DFT results

* Y4AlS3 in I4/mmm, tetragonal: r2SCAN+SOC volume per atom 23 Å³ per atom
* UCuP2 in I4/mmm, tetragonal, +1.5% isotropic strain within the (001) plane: HSE12s magnetic moment per atom 0.5 Bohr magnetons per atom [experiment: UCuP2 (I4/mmm): net moment = 0.245 μB/atom (by magnetic measurements, on a single crystal)]
* VRu2TiN4 in P3m1, trigonal: DFT (PBEsol) volume per atom 9 Å³ per atom
* Ba2FePtO6 in Fm-3m, cubic, +1.6% biaxial strain in (110), no Poisson relaxation: DFT (PBEsol) magnetic moment per atom 0.5 Bohr magnetons per atom
* Zr8Mo in I4/mmm, tetragonal: DFT (PBEsol) D(E) averaged from about 0.2 eV below to about 0.2 eV above E_F 1.542 states/eV per atom
* ZrSnSe2Te2 in P-3m1, -1.5% biaxial strain in the (0001) plane: r2SCAN+D3(BJ) strain perpendicular to the (0001) plane 0.752 %
* ordered MgS0.25Se0.75 in Amm2, orthorhombic: GLLB-SC m_e* 0.26 m_e
* Nb4Mo3Co2 in P-3m1, trigonal: PET-OMat-S (machine-learned potential) lowest optical phonon frequency at Γ (imaginary shown as negative) 104.7 1/cm
* Nb2CoIrPt8 in P-4m2, tetragonal: r2SCAN meta-GGA calculated bandgap energy 0.0 eV
* C14H4S12 in P21, -1.6% uniaxial strain along [100]: r2SCAN+D4 volume per atom 16 Å³ per atom [experiment: unstrained C14H4S12 (P21): volume = 16.21 Å³/atom (210 K, diffraction)]
* Au2Pt7 in P-31m, trigonal, using the Ru2Pt7 cell parameters: r2SCAN meta-GGA D(E) averaged from about 0.2 eV below to about 0.2 eV above E_F 1.178 states/eV per atom, modulus of rigidity (Hill average) 69.21 GPa, isotropic Young's modulus in the Voigt–Reuss–Hill (VRH) scheme 193.9 GPa, elastic constant C11 434.0 GPa, elastic constant C12 265.5 GPa, elastic constant C13 268.4 GPa
* C7H8O2Te in P-1, triclinic, uniaxially strained by -0.75% along [010]: HSE06+D3 volume per atom 11 Å³ per atom
* Ta2Ga in I4/mmm, tetragonal: HSE06 hybrid DFT calculated bandgap energy 0.0 eV
* Pt2PdMn3 in P3m1, trigonal, antiferromagnetic order between adjacent (11-20) planes: vdW-DF-C09 magnetic moment per atom 0.0 Bohr magnetons per atom
* BaMgAg2V2O8 in P-3, trigonal, under uniaxial strain of +1.6% in the [0001] direction, other dimensions fixed: PBE0 calculated smallest valence-to-conduction band gap at the same k-point 5.393 eV
* Rh2Cu2Zn in R-3m, rhombohedral: HSE06 hybrid DFT volume per atom 13 Å³ per atom